When K3AuO (Pm-3m) is measured, the volume is 28.78 Å³/atom (diffraction). We ran PBEsol on antiperovskite potassium auride oxide and found that its V/N is 28.2 Å3/atom. We ran r²SCAN on Rh2Cd3AuZn6 [I4mm] and found that its V/N is 15.8 Å3/atom. We ran HSE06 on Mg₂Y₆Ga₃Si [I4mm, No. 107] (-0.8% biaxial strain parallel to (001)) and found that its V/N is 23.7 Å3/atom. When CsScS₂ [P6₃/mmc, No. 194] (-4.5% [11̄00] uniaxial strain) is calculated with LDA, the V/N is 23.5 Å3/atom. We ran PBEsol on GaAl₂BP₄ [R3m, No. 160] and found that its V/N is 18.1 Å3/atom. We ran r²SCAN on CsCl-type IrAl (-0.75% [001] uniaxial strain) and found that its V/N is 13.4 Å3/atom. When Al2TeSBr2 [P-1] is calculated with r2SCAN+D3(BJ), the V/N is 29.8 Å3/atom. When Ag₂InGaS₄ [I4̄, No. 82] is calculated with optB88-vdW, the V/N is 23.9 Å3/atom. When Be3ZnSe4 [P-43m] is calculated with r²SCAN, the V/N is 18.6 Å3/atom. We ran GFN1-xTB (tight binding) on PbSi₃CGe₃ [Pmm2, No. 25] (+2.4% biaxial strain parallel to (100)) and found that its V/N is 22.1 Å3/atom. When Al4Pb [I4/m] is calculated with PBEsol, the V/N is 19.7 Å3/atom. When Mg₂C₃ (magnesium sesquicarbide) [C2/m, No. 12] is calculated with HSE06, the V/N is 10.8 Å3/atom. When Mg₂CdZnS₄ [P4̄2m, No. 111] is calculated with r2SCAN+D3(BJ)-ATM, the V/N is 22.2 Å3/atom. When Y2CuGa3 [Cm] is calculated with PET-OMAD-S (machine-learned potential), the V/N is 18.9 Å3/atom. We ran HSE06 on RbCdBiI6 [P312] (at 6 GPa) and found that its V/N is 36.9 Å3/atom. When SiGe₄C [P3m1, No. 156] (pressurized to 6 GPa) is calculated with r²SCAN, the V/N is 17.7 Å3/atom.